compound  space group  case  functional  remark  volume [Å³ per atom]  experimental value
Al3PSb2  I-4m2  +0.5% biaxial strain in the (110) plane  vdW-DF-C09  -  26.6  -
HfSiC2  R3m, no. 160  -  LAK  -  13.3  -
ordered Cd0.6Hg0.4S  R3m, no. 160  -1% uniaxial strain parallel to [0001]  SevenNet-l3i5+D3(BJ) (machine-learned potential)  -  25.5  -
IrCuAl2  P-6m2  -  LDA  -  13.4  -
Zr4CN3  R-3m, no. 166  -  HSE06  -  12.1  -
Tl2Ba2O5  Ima2, no. 46  -  HSE06  -  18.1  Tl2Ba2O5 (Pnma): volume = 18.17 Å³/atom (diffraction)
α-O  C2/m  at 1.5 GPa  r2SCAN+D3(BJ)  -  14.7  -
Pb2HfTiO6  Imm2  at 4 GPa  r²SCAN  -  13.7  -
SiP  C2/m, no. 12  -  rVV10  -  21.0  SiP (Cmc21): volume = 20.64 Å³/atom (293 K, diffraction)
CaIn2TiO6  R3  at 6 GPa  GGA-PBEsol  -  11.9  -
TaZr2CN  C2, no. 5  -  HSE06  -  13.9  -
N3Cl  Cmc21, no. 36  -  r2SCAN+D3(BJ)  -  17.0  -
Zn2Pd3Mg3  Immm, no. 71  -  HSE06  doubtful: it relaxed to a cell whose proportions differ from the given one's by over 8%  15.7  -
SnZnLi2Te4  I-42m, no. 121  -  BEEF-vdW  -  32.3  -
Al2ZnTa  I-4m2, no. 119  -  GGA-PBEsol  -  15.3  -
Hg2SnSiAs4  I-4  -  GGA-PBEsol  -  25.9  -
TaW3C2N2  P3m1  -  r²SCAN  -  10.5  -
rocksalt GaTe  Fm-3m, no. 225  -  GGA-PBEsol  -  24.3  GaTe (C2/m): volume = 29.94 Å³/atom (diffraction)
GaAlS3  Cc  +1% uniaxial strain along [001]  GGA-PBEsol  -  21.4  -
CuRuP  F-43m, no. 216  -  SCAN  -  13.3  -
Ba2ZrSnO6  P4/mmm  -  GGA-PBEsol  -  14.3  -
Cs2FCl  R-3m  -  SevenNet-0 (machine-learned potential)  -  35.6  -
Ra3SrSe4  Cmmm  -  PET-MAD-S 1.6 (machine-learned potential)  -  37.8  -
ZrCd2O4  Imma, no. 74  -  r2SCAN+D3(BJ)  -  14.1  -